Computed values

Q: What does BEEF-vdW give for indium incorporated on the tin sublattice in rhombohedral ZnSnF6 (zinc hexafluorostannate) (R-3) (1 in 4)?
A: The net spin moment of the cell is 1 μB and the largest spin moment on one atom is 0.083 μB.

Q: What does PBEsol+D3(BJ) give for a neutral H vacancy (site 3 of 3) in LiH3NI (P21) (24-atom cell) (remark: doubtful: differences from other cells or methods may come from unequal k-meshes, smearings or other settings)?
A: The largest spin moment on one atom is 0.312 μB.

Task: estimate the AM05 result for a neutral gold vacancy in monoclinic Bi6AuPt (C2/m) (32-atom cell, from the pure elements) (remark: doubtful: it includes the strain energy of another functional's geometry).
Answer: formation energy 0.62 eV

Q: What does hybrid DFT (HSE06) give for a (110) film of CaSnO3 (about 12 Å thick (on the ordered crystal's own axes), with Ba for the outermost Ca) (remark: doubtful: the cells may differ in a second way, such as a distortion that only some of them made, so their differences needn't come from the stated change)?
A: The ionization energy is 5.38 eV.

Q: What does r²SCAN-L give for monoclinic InPdPt2Mg4 (C2/m)?
A: The density of states within about 0.4 eV of the Fermi level is 0.290 states/eV per atom.

Task: estimate the Hartree-Fock result for a neutral hydrogen vacancy (site 1 of 2) in monoclinic H3CuZnO3Cl (P2_1/m) (36-atom cell).
Answer: net spin moment of the cell 5 μB and largest spin moment on one atom 0.932 μB

Task: estimate the DFT (r2SCAN) result for tetragonal RuMn7N8 (P4/mmm) (far pair) (remark: not the ground state; doubtful).
Answer: interaction energy of the pair (negative for attraction) 0.284 eV

Task: estimate the hybrid DFT (HSE06) result for YURh4B4C2 (Cmmm).
Answer: formation energy -0.75 eV per atom

Task: estimate the DFT (r2SCAN) result for silver incorporated on the magnesium sublattice in tetragonal RhMg2 (I4/mcm) (1 in 16).
Answer: substitution energy 1.01 eV

Task: estimate the DFT (r2SCAN) result for mercury incorporated on the zinc sublattice (site 1 of 2) in monoclinic Zn2Sr2As3 (C2/m) (1 in 12).
Answer: substitution energy 0.77 eV

Q: What does DFT (LDA) give for Y substituting for Sr (site 3 of 3) in Sr3Sc4O9 (R3) (1 in 6)?
A: The net spin moment of the cell is 1 μB and the largest spin moment on one atom is 0.192 μB.

Task: estimate the AM05 result for B2 ruthenium aluminide.
Answer: density of states within about 0.4 eV of the Fermi level 0.757 states/eV per atom

Q: What does DFT (r2SCAN) give for the (11-20) surface of PtPd2Te3Se3 (P3m1) (5.9 Å film)?
A: The theoretical band gap is 0.00 eV.

Q: What does DFT (PBEsol) give for tetragonal InAu2Tm2 (P4/mbm)?
A: The volume is 22.8 Å³ per atom.

Task: estimate the optB86b-vdW result for orthorhombic TiSi2C3 (Imm2).
Answer: electron effective mass 0.39 electron masses

Q: What does TM give for the (11-20) surface of PtAuAg2 (R-3m) (4.2 Å film) (remark: doubtful: it includes the strain energy of another functional's geometry)?
A: The surface energy is 1.74 J/m².

Task: estimate the HSE12s result for niobium incorporated on the lanthanum sublattice in tetragonal BiLa2O2 (I4/mmm) (10% Nb).
Answer: density of states within about 0.4 eV of the Fermi level 0.245 states/eV per atom

Q: What does hybrid DFT (HSE06) give for the (010) surface of Sr3Au4Al2 (C2/m) (6.9 Å film)?
A: The work function is 2.98 eV.

Q: What does HSEsol give for the (100) facet of tetragonal Co2RhIr (I-4m2) (3.6 Å film)?
A: The magnetic moment is 1.63 μB per atom.

Task: estimate the DFT (PBEsol) result for tetragonal CuRbO (I4/mmm).
Answer: theoretical widest gap near the Fermi level 1.097 eV and theoretical gap between filled and empty levels 1.097 eV

Task: estimate the DFT (r2SCAN) result for the (100) surface of Mg4NiO5 (C2/m) (4.3 Å film).
Answer: mean distance to the nearest neighbour 1.903 Å, distance between the film's outermost nuclei 3.023 Å and shortest distance between two atoms 1.888 Å

Q: What does PET-MAD-S 1.6 (machine-learned potential) give for NaCl-type lithium iodide?
A: The volume is 26.8 Å³ per atom.
In experiments on LiI (Fm-3m), the volume is 27.00 Å³/atom (diffraction).

Q: What does vdW-DF2 give for a neutral tellurium vacancy in tetragonal Hg4S2SeTe (I-42m) (32-atom cell, from the pure elements) (remark: doubtful: it includes the strain energy of another functional's geometry)?
A: The formation energy is 1.41 eV.

Task: estimate the r²SCAN+SOC result for bismuth incorporated on the niobium sublattice (site 2 of 2) in monoclinic Nb6C5 (1 in 18) (remark: doubtful: it includes the strain energy of another functional's geometry).
Answer: substitution energy 7.31 eV

Q: What does hybrid DFT (HSE06) give for a neutral selenium vacancy (site 3 of 6) in monoclinic W3TaS2Se6 (Pm) (24-atom cell, from the pure elements) (remark: doubtful: it includes the strain energy of another functional's geometry)?
A: The formation energy is 2.55 eV.

Task: estimate the PBEsol+DMFT result for magnesium incorporated on the titanium sublattice in ilmenite-type nickel titanate (1 in 8).
Answer: largest lasting moment of a d shell in the paramagnet 1.840 μB and largest instantaneous moment of a d shell 1.888 μB

Task: estimate the r²SCAN+SOC result for the (10-10) facet of trigonal Al3Ru6TaTi2 (P-3m1) (7.4 Å film) (remark: doubtful: it includes the strain energy of another functional's geometry).
Answer: surface energy 2.92 J/m²

Q: What does DFT (r2SCAN) give for a neutral nitrogen interstitial defect in tetragonal Pt9MnSc2 (P4/mmm) (24-atom cell)?
A: The density of states within about 0.4 eV of the Fermi level is 0.570 states/eV per atom, the spin polarisation near the Fermi level is 11.76 %, the net spin moment of the cell is 9.547 μB and the largest spin moment on one atom is 4.073 μB.

Task: estimate the DFT (PBEsol) result for the (11-20) facet of trigonal InCdTlBr6 (P312) (10.5 Å film).
Answer: electron affinity 4.14 eV

Q: What does DFT (r2SCAN) give for monoclinic Cd2Cu2Cs2SeS3 (Cm)?
A: The volume is 28.0 Å³ per atom.

Task: estimate the TM result for the (100) surface of CaTl2I4 (C2/m) (6.5 Å film).
Answer: electron affinity 3.07 eV

Q: What does hybrid DFT (HSE06) give for the (11-20) surface of Pt2AgB (R3m) (9.1 Å film)?
A: The theoretical band gap is 0.00 eV.